Q: What does r2SCAN meta-GGA give for AgZn2Al (R-3m, rhombohedral)?
A: The calculated bandgap is 0.0 eV.

Q: What does r2SCAN meta-GGA give for Sr5Pt4 (Pnma, orthorhombic)?
A: The modulus of rigidity is 21 GPa and the E is 54 GPa.

Q: What does HSE06 hybrid DFT give for HgZnS2 (R3m)?
A: The net spin moment is 0.0 μ_B/atom.

Task: estimate the r2SCAN meta-GGA result for Fe2O3 (Ia-3).
Answer: calculated bandgap 1.2 eV
In experiments on it, the band gap is 1.9 eV (β).

Q: What does r2SCAN meta-GGA give for the (110) surface of CaHg8 (I4/mmm)?
A: The vacuum work function is 3.8 eV.

Task: estimate the HSE06 hybrid DFT result for CaSb2O6 (Pbcn, orthorhombic).
Answer: calculated bandgap 2.6 eV
Experiment gives CaSb2O6 (P-31m) a band gap of 5.0 eV (powder, optical).

Q: What does r2SCAN meta-GGA give for Ba2Ta2O7 (Cmcm, orthorhombic)?
A: The mean atomic volume is 15 Å3/atom.

Task: estimate the r2SCAN+rVV10 result for Cu2HgSnTe4 (I-42m).
Answer: ρ_calc 6.67 g/cm³, energy above the convex hull of competing phases 2 meV per atom and cohesive energy of the solid 2.95 eV/atom
Experimentally, Cu2HgSnTe4 (I-42m) has a density of 6.81 g/cm³ (tetragonal, calculated from X-ray cell).

Task: estimate the r2SCAN meta-GGA result for the (312) surface plane of Ti4Ni4Si7 (I4/mmm, tetragonal) (spin-unpolarized).
Answer: vacuum work function 4.5 eV

Task: estimate the r2SCAN+DMFT at 600 K with a fixed double counting, paramagnetic result for Mn4Fe2Ga3 (P-3m1, trigonal).
Answer: charge gap of the paramagnetic DMFT solution 0.0 eV, largest unscreened (instantaneous) local moment along one axis within DMFT 3.24 μB and largest long-lived local moment along one axis in paramagnetic DMFT 2.90 μB

Task: estimate the HSE06 hybrid DFT result for CsH2PO2 (Pnma, orthorhombic).
Answer: calculated bandgap 6.8 eV

Task: estimate the DD-RSH-CAM result for β-B2O3 (Cmc21, orthorhombic).
Answer: calculated excess of the smallest direct bandgap over the fundamental bandgap at the DD-RSH-CAM level 0.19 eV

Q: What does r2SCAN meta-GGA give for Sr3NpO6 (R-3) (remark: the magnetic order is undecided)?
A: The maximum local magnetic moment is 1.04 μB, the saturation magnetization is 0.00 T and the energy of the lowest non-ferromagnetic order relative to the ferromagnetic state is 0.0 meV per magnetic atom.

Q: What does r2SCAN meta-GGA give for the (411) surface plane of CdAs2 (I4122, tetragonal)?
A: The specific surface energy is 0.6 J m⁻².

Task: estimate the r2SCAN meta-GGA result for BaP2 (P21/c).
Answer: formation enthalpy -1.0 eV/atom

Q: What does r2SCAN meta-GGA give for PdCu3Au4 (P4/mmm, tetragonal)?
A: The mean atomic volume is 15 Å3/atom.